First-principles data

Ru3Ti (Pm-3m) by GAM => formation energy from the elements -0.13 eV atom⁻¹
SrKSb (P4/nmm) by WC (remark: doubtful) => hole eff. mass (directional harmonic avg.) 0.946 m₀
rock salt zinc oxide by PBEsol+D4 => atomic volume 9.6 Å³/atom; vs measured: ZnO (P63mc): volume 11.90 Å³/atom (293 K, diffraction)
CuNb5 (Cmmm), keeping the V5Cu lattice by DFT-PBEsol => lowest optical phonon frequency at Γ (imaginary shown as negative) 138.1 cm⁻¹
W3Ta2Zr (P4/mmm), keeping the ZrTa2Nb3 lattice by DFT-r2SCAN => mean nearest-neighbour distance 2.862 Å, d_avg (W site to first-shell neighbours) 3.063 Å
MoWO6 (R3m) by revPBE0 => atomic volume 14.2 Å³/atom
SnRbSb (R3m) by DFT-PBEsol => formation energy from the elements -0.33 eV atom⁻¹
TaCr2 (Fd-3m), -2% uniaxial strain along [111] by MN12-SX => N(E) within ~0.2 eV of EF 0.485 states/eV per atom
Zn3Be2S4Se (I-4m2), +3.6% shear, axes [100] and [001] by DFT-PBEsol => lowest optical phonon frequency at Γ (imaginary shown as negative) 71.87 cm⁻¹, mean high-frequency relative permittivity 5.978, directionally averaged long-wavelength refractive index 2.445
NiFe2 (Fd-3m) by DFT-PBEsol => atomic volume 11.2 Å³/atom
Ta3ZrGe2 (Fmm2) by DFT-HSE06 => formation energy from the elements -0.50 eV atom⁻¹
beta-gallium(II) sulfide, +2.25% shear, axes [1-100] and [11-20] by HSE06+D3 (remark: without LO-TO splitting) => highest Γ-point phonon frequency 368 cm⁻¹; vs measured: unstrained GaS (β, P63/mmc): highest zone-centre phonon 360.7 cm⁻¹ (298 K, A1g mode, Raman)
CdSnSe2 (P4/mmm) by BEEF-vdW => atomic volume 26.5 Å³/atom
RbCs3H4Se4 (P1) by DFT-PBEsol => calculated bandgap energy 2.58 eV
Ca2HgCuP2 (P-6m2) by DFT-PBEsol (remark: without LO-TO splitting) => highest Γ-point phonon frequency 333 cm⁻¹
GaIn6As3Sb4 (Cm), at a pressure of 4 GPa by DFT-PBEsol (remark: without LO-TO splitting) => highest Γ-point phonon frequency 255 cm⁻¹